Q: What does DFT (LDA) give for the (110) surface of cubic magnesium monoxide [#216] (thickness t = 6.4 Å)?
A: The calculated smallest direct gap is 3.168 eV.
Experiment gives bulk MgO (Fm-3m) a band gap of 7.83 eV.

Q: What does PBE+D3(BJ) give for monoclinic Si3GeC2O4 [#5]?
A: The calculated smallest direct gap is 2.400 eV.

Q: What does HSE06@PBE give for the (010) surface of Au2O3 [Fdd2] (12.8 Å film) (remark: doubtful: the step to a band edge, which was taken from another method's bands, may not hold here)?
A: The calculated smallest direct gap is 1.202 eV.

Q: What does SCAN give for the (010) surface of monoclinic In2Ga2AlAs5 [#8] (thickness t = 6.1 Å)?
A: The calculated smallest direct gap is 0.836 eV.

Q: What does vdW-DF-cx give for a sheet of TaWS4 [Cm] (1 layer) (remark: doubtful: the gap is so narrow that the bands may be crossed or inverted)?
A: The calculated smallest direct gap is 0.241 eV.

Task: estimate the HSE06@PBE result for the (001) surface of WSBr [F-43m] (10.1 Å film).
Answer: calculated smallest direct gap 1.511 eV

Task: estimate the rVV10 result for the (001) surface of rutile MgF2 [P42/mnm] (7.6 Å film).
Answer: calculated smallest direct gap 5.703 eV
Experiment gives bulk MgF2 (P42/mnm) a band gap of 12.2 eV.

Q: What does PBE0@PBE give for monoclinic Bi3SbSe3Te3 [#6]?
A: The calculated smallest direct gap is 1.258 eV.

Q: What does DFT (LDA) give for the (11-20) surface of zinc monoxide (thickness t = 8.2 Å)?
A: The calculated smallest direct gap is 1.297 eV.
As measured, bulk ZnO (wurtzite, P63mc) has a band gap of 3.35 eV (300 K, direct).

Q: What does DFT-HSE06 give for a (11-20) film of InGaNAs (about 7 Å thick (on the ordered crystal's own axes), with Sb for the outermost As)?
A: The calculated smallest direct gap is 0.576 eV.

Q: What does DFT-r2SCAN give for a sheet of 1T-HfSe2 [P-3m1] (3 layers)?
A: The calculated smallest direct gap is 1.724 eV.
When bulk HfSe2 (1T, P-3m1) is measured, the smallest direct gap is 2.02 eV (reflectivity).

Task: estimate the DFT (LDA) result for the (11-20) surface of hexagonal Mg2PCl [#187] (thickness t = 11.2 Å).
Answer: calculated smallest direct gap 1.286 eV

Q: What does PBE0@PBE give for the (100) surface of orthorhombic Ge5Si [#44] (4.0 Å slab, dangling bonds saturated with H)?
A: The calculated smallest direct gap is 3.486 eV.

Q: What does HSE06@PBE give for the (10-10) surface of wurtzite cadmium(II) telluride (thickness t = 16.2 Å)?
A: The calculated smallest direct gap is 1.696 eV.
Experimentally, CdTe (P63mc) has a band gap of 1.47 eV (film, UV-Vis absorption).

Q: What does PBE0@PBE give for a 2D slab of monoclinic ordered Sn0.5Ge0.5S2 [#10] (1 monolayer)?
A: The calculated smallest direct gap is 2.607 eV.

Q: What does HSE06@PBE give for a 2D slab of monoclinic ZnPS3 [#12] (1 monolayer)?
A: The calculated smallest direct gap is 3.630 eV.

Q: What does DFT-HSE06 give for the (010) surface of monoclinic ordered Hf0.5Ti0.5O2 [#7] (thickness t = 10.5 Å) (remark: doubtful: the cells may differ in a second way, such as a distortion that only some of them made, so their differences needn't come from the stated change)?
A: The calculated smallest direct gap is 5.033 eV.

Q: What does DFT-r2SCAN give for the (010) surface of monoclinic lutetium orthotantalate [#7] (thickness t = 5.0 Å)?
A: The calculated smallest direct gap is 4.494 eV.

Q: What does PBE0@PBE give for the (100) surface of Ga3As2Sb [Imm2] (6.2 Å film)?
A: The calculated smallest direct gap is 1.902 eV.

Task: estimate the PBE+D3(BJ) result for a (110) film of GaSb (about 11 Å thick, with Bi for the outermost Sb).
Answer: calculated smallest direct gap 0.525 eV

Task: estimate the HSEsol result for rhombohedral Zn2PBr [#160].
Answer: calculated smallest direct gap 0.684 eV

Task: estimate the DFT-HSE06 result for orthorhombic Ge2N2O [#36].
Answer: calculated smallest direct gap 4.221 eV

Task: estimate the RPBE+D3 result for a (110)-oriented slab of indium monophosphide (t ≈ 8 Å, outermost P atoms replaced with Sb).
Answer: calculated smallest direct gap 0.795 eV

Q: What does HSE06@PBE give for a sheet of AlNbN2Br2 [Pm] (2 layers)?
A: The calculated smallest direct gap is 3.288 eV.